Computed values

Pt3Ni5 (space group I-4m2, no. 119) by DFT (r2SCAN) => volume 13 Å^3/atom
Eu2Rh2Al8SiGe3 (space group I4mm) by DFT (PBEsol) => theoretical band gap 0.0 eV
HgZn4S2Te3 (space group R3m, no. 160), +0.5% biaxial strain in the (0001) plane by Stillinger-Weber (force field) => volume 26 Å^3/atom
Zn2HfSiO6 (space group R3, no. 146) by OFR2 => volume 10 Å^3/atom
Co (space group Cmcm, no. 63), no spin by HSE12 => electronic DOS in a window of about ±0.4 eV centered on the Fermi energy 0.557 states/eV per atom
Ga8Se5S3 (space group P3m1), +2% biaxial strain in the (0001) plane, other dimensions held by r2SCAN+D3(BJ) => total energy per atom referenced to zero strain 7.486 meV atom⁻¹, mean in-plane stress (negative in compression) 2.546 GPa
C5H5Br2N (space group Pca21, no. 29), at 4.5 GPa by GW (G₀W₀@r2SCAN) => theoretical direct band gap 4.370 eV
C2H8ClNOGe (space group P-1, no. 2) by rVV10 => volume 11 Å^3/atom
FePtPdCu (space group I-4m2, no. 119) by DFT (PBEsol) => E_form -0.2 eV/atom
BaNiO3 (space group P63mc, no. 186), +2.25% biaxial strain in the (0001) plane by DFT (PBEsol) => length of lattice vector a 5.734 Å, unit cell dimension c 4.769 Å, mass per unit volume 5.968 g/cm³, mean distance to the closest neighbouring atom 2.071 Å, d_min(Ni–first shell) 1.872 Å, first-shell Ni bond distance (max.) 1.875 Å [observed: unstrained BaNiO3 (P63mc): a = 5.631, c = 4.808 Å (diffraction)]
parkerite-type Pd3Bi2Se2, +1.5% uniaxial strain along [001] by DFT (PBEsol) => electronic DOS in a window of about ±0.4 eV centered on the Fermi energy 0.343 states/eV per atom, total energy per atom referenced to zero strain 0.572 meV atom⁻¹, uniaxial stress (tension positive) 0.654 GPa
Mo4NiGaS8 (space group F-43m, no. 216) by DFT (PBEsol) => incompressibility 140 GPa
NaInS2 (space group R-3m, no. 166) by GW (G₀W₀@PBE) => theoretical direct band gap 3.159 eV
CS2 (space group Cmce), at 1 GPa by DFT (LDA) => theoretical band gap 2.0 eV
Cd2CuHgTe4 (space group Pmm2, no. 25) by DFT (PBEsol) => E_form -0.2 eV/atom
Au2InSn (space group P4/mmm, no. 123) by TM (remark: doubtful) => average band velocity magnitude at E_F 9.262 10⁵ m/s